GaHfTe (No. 129); r2SCAN; bulk modulus B 92 GPa
BaSr4O5 (R-3m); r2SCAN+rVV10; bulk modulus B 93 GPa
delafossite CuCoO2 (R-3m); r2SCAN; bulk modulus B 206 GPa
TiTaN3 (Cmcm); PBEsol; bulk modulus B 284 GPa
GaGe2Bi (No. 122); r2SCAN+rVV10; bulk modulus B 55 GPa
Gd4NiGe3O13 (P63); r2SCAN; bulk modulus B 133 GPa
Pt3Ga3Ge4 (No. 229); r2SCAN; bulk modulus B 130 GPa
Ni4Ge3Si (No. 11); r2SCAN+rVV10; bulk modulus B 162 GPa
Mo2RuB2 (P4/mbm); LDA; bulk modulus B 344 GPa
Si15C12N4 (No. 217); r2SCAN; bulk modulus B 216 GPa
MnGeO4 (No. 83); r2SCAN; bulk modulus B 146 GPa
MnAs2O6 (No. 162); r2SCAN+U; bulk modulus B 153 GPa
Tb3Co2Ge3 (No. 63); r2SCAN; bulk modulus B 98 GPa
Sc6Mg6ReAu11Sn12 (No. 6); r2SCAN; bulk modulus B 89 GPa
HfO2 (No. 61); r2SCAN; bulk modulus B 225 GPa [lab value: bulk modulus = 220 GPa (at room temperature, by x-ray diffraction under pressure)]
Ir3CuSn4 (No. 31); r2SCAN; bulk modulus B 145 GPa
GaSiAs (No. 36); r2SCAN+rVV10; bulk modulus B 80 GPa
NbW4 (No. 87); r2SCAN; bulk modulus B 288 GPa
YNiB4 (No. 55); r2SCAN; bulk modulus B 203 GPa
CaAl2Te4 (R-3m); r2SCAN+rVV10; bulk modulus B 27 GPa
Nb3Re2Sn2 (No. 139); r2SCAN; bulk modulus B 151 GPa
NiV11O18 (No. 1); r2SCAN; bulk modulus B 227 GPa
Hf2SnO6 (Pbcn); r2SCAN; bulk modulus B 194 GPa
KSrSc2Zn8 (P6/mmm); r2SCAN+rVV10; bulk modulus B 47 GPa
Mn9Al (No. 123); r2SCAN; bulk modulus B 83 GPa
Cs3GaNb4W4O24 (No. 1); r2SCAN+U; bulk modulus B 96 GPa
NaBi4S7 (No. 166); r2SCAN+rVV10; bulk modulus B 35 GPa
Zn3Te2Se (No. 9); r2SCAN+rVV10; bulk modulus B 57 GPa
InAlN2 (No. 8); r2SCAN+rVV10; bulk modulus B 176 GPa
Ru15Zn2Al (No. 12); r2SCAN; bulk modulus B 270 GPa
CuCrO4 (No. 2); r2SCAN+U+rVV10; bulk modulus B 53 GPa
Ta8CuAu3 (No. 47); r2SCAN; bulk modulus B 202 GPa